Calculated properties

B3N2As in Fmm2
functional: r2SCAN+D3(BJ)
calculated band gap: 0.00 eV

Al1 Mn1 Pt2 in Cmmm
functional: EV93
remark: not the ground state
calculated band gap: 0.00 eV

Fe2 O6 Sr1 in P-31m
functional: HSE
remark: not the ground state
calculated band gap: 2.37 eV

L21 TiCu2Al
functional: GGA-PBEsol
calculated band gap: 0.00 eV

Mg3 Se2 Sn3 Te4 in C2/m, under uniaxial strain of +3% in the [001] direction
functional: HSE
calculated band gap: 0.37 eV

Ru1 Sc1 Ti1 in P-62m
functional: HSE
calculated band gap: 0.00 eV

γ-GaSe in R3m, under uniaxial strain of +1% in the [11-20] direction
functional: HSE06+D3
calculated band gap: 1.80 eV
experiment: unstrained GaSe (R3m): band gap = 2.1 eV (Photoluminescence)

Ag2HgSnSe4 in Pmn21, -1% uniaxial strain along [001]
functional: HSE
calculated band gap: 0.47 eV

zinc-blende TaN
functional: r²SCAN
calculated band gap: 0.00 eV
experiment: TaN (ε, hexagonal, P-62m): band gap = 0 eV (a metal, no gap)

post-perovskite MgGeO3 in Cmcm
functional: HSE
calculated band gap: 4.81 eV
experiment: MgGeO3 (Pbca): optical gap = 5.68 eV (polycrystal, 295 K, diffuse reflectance)

Au1 Co2 Cu1 Pt4 in P4mm, +1.5% equibiaxial strain in (110)
functional: HSE
calculated band gap: 0.00 eV

Ta7 V1 in Pmmm
functional: r²SCAN
calculated band gap: 0.00 eV

Co2 S1 Se1 in P-3m1
functional: r²SCAN
calculated band gap: 0.00 eV

Cu1 Ni1 O2 in Pmmm
functional: HISS
calculated band gap: 0.00 eV
experiment: Cu1 Ni1 O2 (phase not stated): band gap = 2.4 eV (sol-gel film, grain size 115 nm)

Lu4PdPtAl2 in Pmm2
functional: GGA-PBEsol
calculated band gap: 0.00 eV

Li2 O3 Si1 in Cmc2_1
functional: GGA-PBEsol
calculated band gap: 5.15 eV

C3H5NS2 in P-1
functional: r2SCAN+D3(BJ)
calculated band gap: 3.09 eV

Bi1 La6 O6 Sb1 in Cm
functional: BEEF-vdW
calculated band gap: 0.60 eV

RuGaCl6 in R-3
functional: HSE03
calculated band gap: 1.37 eV

Ba1 Mg2 Si2 Sr1 in P4mm, under uniaxial strain of -2.4% in the [100] direction
functional: HSE
calculated band gap: 0.00 eV

TiS5 in Cmcm
functional: rev-vdW-DF2
calculated band gap: 0.00 eV

Cu1 Hf1 Ti1 in P4/nmm
functional: OFR2
calculated band gap: 0.00 eV

Au7 Ni2 in P-31m, under uniaxial strain of -0.5% in the [1-100] direction
functional: HSEsol+SOC
calculated band gap: 0.00 eV

Ir5 Ru7 in P3m1
functional: HSE
calculated band gap: 0.00 eV